First-principles data

Formula, Space group, Case, Functional, Remark, Result, measured
Pt2NiAl3, R3m, -, HSE06 hybrid DFT, -, lowest optical-branch frequency at the BZ center (negative for an imaginary mode) 73.66 cm-1, -
KNa4I5, R-3m, -, AM05, -, volume 36.5 Å^3/atom, -
Sn3HgPb2S6, P-31m, -, DFT (PBEsol), -, volume 24.0 Å^3/atom, -
AgAuZnSiSe4, I-4, -, r2SCAN meta-GGA, doubtful, hole conductivity effective mass (directional harmonic mean) 0.193 m₀, -
Al6PAs5, C222, under biaxial strain of +1.5% in the (001) plane, DD-r2SCANH, -, computed direct band gap 2.108 eV, -
Cd2AgZn, P4mm, -, DFT (PBEsol), -, volume 17.8 Å^3/atom, -
VGe2, Fddd, -, DFT (PBEsol), -, lowest optical-branch frequency at the BZ center (negative for an imaginary mode) 97.01 cm-1, -
Ti2NbMoN2, Imm2, -, DFT (PBEsol), -, bulk modulus B0 193 GPa, -
Ba3Sc2Cu2O5S2, I4/mmm, -, r2SCAN meta-GGA, -, length of lattice vector a 4.137 Å; c lattice constant 27.25 Å; mass per unit volume 5.505 g/cm^3; avg. NN distance rNN 2.309 Å; shortest Sc–neighbor distance in the first coordination shell 1.983 Å; longest Sc bond length in the first coordination shell 2.088 Å, "a = 4.145, c = 27.124 Å (synchrotron powder XRD)"
Al2PSb, Pmc21, -, HSE06 hybrid DFT, -, computed bandgap 1.46 eV, -
Ag3TiF7, Cm, -, r2SCAN+D3(BJ)+SOC, -, computed bandgap 2.09 eV, -
Ba2SrCaO4, P2/m, -, rigid-ion Morse (force field), -, volume 17.8 Å^3/atom, -